DFT results

According to DFT-HSE06, Cs3ScTa2O8 (P-3m1, #164) has a calculated smallest direct gap of 6.16 eV, a calculated Eg^SOC of 6.04 eV and a calculated direct band gap with SOC of 6.13 eV.
According to DFT-HSE06, Ag2PbSnCl6 (R3) has a calculated smallest direct gap of 4.27 eV, a calculated Eg^SOC of 3.61 eV and a calculated direct band gap with SOC of 3.65 eV.
At the r2SCAN+rVV10 level, Fr2KLuI6 (Fm-3m, #225) shows a calculated smallest direct gap of 3.93 eV, a calculated Eg^SOC of 3.69 eV and a calculated direct band gap with SOC of 3.69 eV.
At the r2SCAN+U level, Mn(PO4)F (P2_1/c, #14) shows a calculated smallest direct gap of 1.24 eV.
According to DFT-HSE06, C14H14O2Se2 (P-1, #2) has a calculated smallest direct gap of 3.41 eV and a calculated Eg^SOC of 3.37 eV.
At the DFT-HSE06 level, HgIn2SnBr4 (C2/m) shows a calculated smallest direct gap of 1.68 eV, a calculated Eg^SOC of 1.16 eV and a calculated direct band gap with SOC of 1.64 eV.
According to r2SCAN+U+rVV10, CsBiMn2Br8 (R32, #155) has a calculated smallest direct gap of 2.67 eV and a calculated Eg^SOC of 1.67 eV.
At the DFT-HSE06 level, Cr3TeI6Br (P3m1) shows a calculated smallest direct gap of 1.73 eV and a calculated Eg^SOC of 1.10 eV.
At the DFT-r2SCAN level, Cd2(BO3)(OH)·H2O (P1) shows a calculated smallest direct gap of 3.02 eV.
According to DFT-HSE06, Ba5As2OSe (Cmc2_1, #36) has a calculated smallest direct gap of 1.14 eV and a calculated Eg^SOC of 1.09 eV.
According to DFT-HSE06, K2TiGeS5 (Cmc2_1, #36) has a calculated smallest direct gap of 2.00 eV and a calculated Eg^SOC of 2.00 eV.
According to DFT-HSE06, low-temperature 2H-barium manganese trioxide has a calculated smallest direct gap of 4.01 eV.
According to DFT-HSE06, Ba3Sc2WO9 (P-3m1) has a calculated smallest direct gap of 3.96 eV, a calculated Eg^SOC of 3.79 eV and a calculated direct band gap with SOC of 3.86 eV.
At the DFT-HSE06 level, C17H13NO3 (P-1) shows a calculated smallest direct gap of 2.51 eV and a calculated Eg^SOC of 2.48 eV.
At the DFT-r2SCAN level, Ag3OsCl2F6 (C2/m) shows a calculated smallest direct gap of 1.13 eV and a calculated Eg^SOC of 0.84 eV.
At the DFT-HSE06 level, CdAl4P4Se (R3m, #160) shows a calculated smallest direct gap of 3.09 eV, a calculated Eg^SOC of 2.15 eV and a calculated direct band gap with SOC of 2.98 eV.
At the DFT-HSE06 level, Na2CaOsCl8 (P2/m, #10) shows a calculated smallest direct gap of 1.88 eV.
According to DFT-HSE06, RbAg2AsS4 (I222, #23) has a calculated smallest direct gap of 1.72 eV and a calculated Eg^SOC of 1.65 eV.
At the DFT-HSE06 level, zinc hexathiohypodiphosphate (Zn2P2S6) (R-3, #148) shows a calculated smallest direct gap of 3.60 eV and a calculated Eg^SOC of 3.23 eV. In the lab, Zn2P2S6 (C2/m) shows a band gap of 3.3 eV (optical absorption).
At the DFT-HSE06 level, C14H14N2O4 (P-1, #2) shows a calculated smallest direct gap of 4.31 eV and a calculated Eg^SOC of 4.30 eV.
According to DFT-HSE06, Tl2UI2Br4 (C2/m, #12) has a calculated smallest direct gap of 2.79 eV.
At the DFT-HSE06 level, TlFeP3O9 (P1, #1) shows a calculated smallest direct gap of 4.02 eV and a calculated Eg^SOC of 3.75 eV.
According to DFT-HSE06, C2H4O (P2_1/c, #14) has a calculated smallest direct gap of 7.52 eV and a calculated Eg^SOC of 7.39 eV.
At the DFT-HSE06 level, RbTl2NpCl8 (P2/m, #10) shows a calculated smallest direct gap of 0.40 eV.
At the DFT-HSE06 level, KPbFe2Cl8 (P1, #1) shows a calculated smallest direct gap of 1.85 eV and a calculated Eg^SOC of 1.85 eV.
According to DFT-HSE06, LiAg2NbSe4 (P-42m) has a calculated smallest direct gap of 2.07 eV and a calculated Eg^SOC of 1.90 eV.
According to DFT-HSE06, ZnGa2Te2S2 (C2, #5) has a calculated smallest direct gap of 1.82 eV, a calculated Eg^SOC of 1.67 eV and a calculated direct band gap with SOC of 1.77 eV.
According to DFT-HSE06, BaSrAgBi (F-43m) has a calculated smallest direct gap of 0.71 eV, a calculated Eg^SOC of 0.16 eV and a calculated direct band gap with SOC of 0.65 eV.
According to DFT-HSE06, In2GaF5 (C2/c) has a calculated smallest direct gap of 3.19 eV and a calculated Eg^SOC of 2.90 eV.
At the DFT-HSE06 level, sodium indium double tungstate (NaInW2O8) (P2/c, #13) shows a calculated smallest direct gap of 4.82 eV, a calculated Eg^SOC of 4.76 eV and a calculated direct band gap with SOC of 4.79 eV.
According to r2SCAN+rVV10, Cs3CoO2 (Pnma) has a calculated smallest direct gap of 1.35 eV.
According to DFT-r2SCAN, CaHgCdF6 (P42nm) has a calculated smallest direct gap of 3.41 eV and a calculated Eg^SOC of 3.00 eV.